Calculated properties

| compound | symmetry | case | functional | remark | result | lab value |
|---|---|---|---|---|---|---|
| CI3F | Pnma, No. 62 | at a pressure of 6 GPa | r²SCAN0 | - | calculated min. direct gap 3.424 eV | - |
| NpGa3 | P4/mmm | +1.5% uniaxial strain along [110] | PBEsol | not the ground state | calculated band gap 0.00 eV | - |
| Zr3NiO | Cmcm, No. 63 | uniaxial [100] strain of +0.5% | PBEsol | - | near-Fermi-level density of states (DOS, window half-width ≈ 0.2 eV) 0.676 states/eV per atom; strain energy Es 0.276 meV/atom; uniaxial normal stress (compression negative) 1.109 GPa | - |
| CdScPS | R3m, No. 160 | - | PET-OMAD-S (machine-learned potential) | - | formation energy per atom -0.83 eV/atom | - |
| Ca3Ag2In | P4/mmm, No. 123 | - | PBEsol | doubtful | near-Fermi-level density of states (DOS, window half-width ≈ 0.2 eV) 0.675 states/eV per atom; Voigt–Reuss–Hill shear modulus 21.51 GPa; C11 59.88 GPa; C12 28.52 GPa; Poisson's ratio (Hill) 0.277; longitudinal acoustic velocity (polycrystalline average) 3.752 km/s | - |
| PbTaNbO6 | P-1 | P-1 order with 67% unlike pairs | r2SCAN | - | relative energy E_rel (reference: Cm ordering) 1.292 meV/atom | - |
| BaAuPdGe2 | I-4m2 | - | rSCAN | - | near-Fermi-level density of states (DOS, window half-width ≈ 0.2 eV) 0.538 states/eV per atom | - |
| BaSrCo4P8 | P4/mmm, No. 123 | at a pressure of 3 GPa | r2SCAN | - | near-Fermi-level density of states (DOS, window half-width ≈ 0.4 eV) 0.541 states/eV per atom | - |
| C6H11NO5 | P1 | +0.5% uniaxial strain along [010] | HSE06+D3(BJ) | - | calculated min. direct gap 6.772 eV | - |
| RhGe4 | P3121 | - | PET-OMat-S (machine-learned potential) | - | C44 51.52 GPa; Poisson's ratio (Hill) 0.291; longitudinal acoustic velocity (polycrystalline average) 4.595 km/s; vt (polycrystal) 2.494 km/s; Debye temperature (elastic) 316.3 K | Debye temperature 340 K (polycrystal, calorimetric, low-temperature specific heat) |
| CuAlS2 | P42/m | - | HSE06 | - | calculated min. direct gap 4.511 eV; C44 3.30 GPa; Poisson's ratio (Hill) -0.208; longitudinal acoustic velocity (polycrystalline average) 2.066 km/s; vt (polycrystal) 1.581 km/s; Debye temperature (elastic) 170.5 K | CuAlS2 (chalcopyrite, I-42d): band gap 3.5 eV (298 K) |
| Y4Ge3 | I-43d, No. 220 | at a pressure of 1.5 GPa | LDA | - | near-Fermi-level density of states (DOS, window half-width ≈ 0.4 eV) 0.426 states/eV per atom | - |
| CoAl2Sn2 | C2/m, No. 12 | - | mBEEF | doubtful: it includes the strain energy of another functional's geometry | formation energy per atom -0.04 eV/atom | - |
| Ru5CoAl6 | Cmmm, No. 65 | - | r2SCAN | - | mass density 7.742 g/cc; ⟨dNN⟩ 2.543 angstrom; cell length a 4.181 angstrom; lattice parameter b 12.54 angstrom; lattice parameter c 5.941 angstrom; ⟨d⟩ from the Co site to its 8 NNs 2.543 angstrom | - |
| MgCd2Sn2Se5 | R-3m | - | LDA | - | calculated band gap 0.00 eV | - |
| Mg2HgSSe2 | Cmc21, No. 36 | - | LDA | - | Debye temperature (elastic) 180.2 K | - |